How well do first-principles methods describe U3Pd20Si6 (Fm-3m)?

Volume: calculated: DFT (r2SCAN) 15.96 Å³/atom | expt.: 15.56 Å³/atom (diffraction)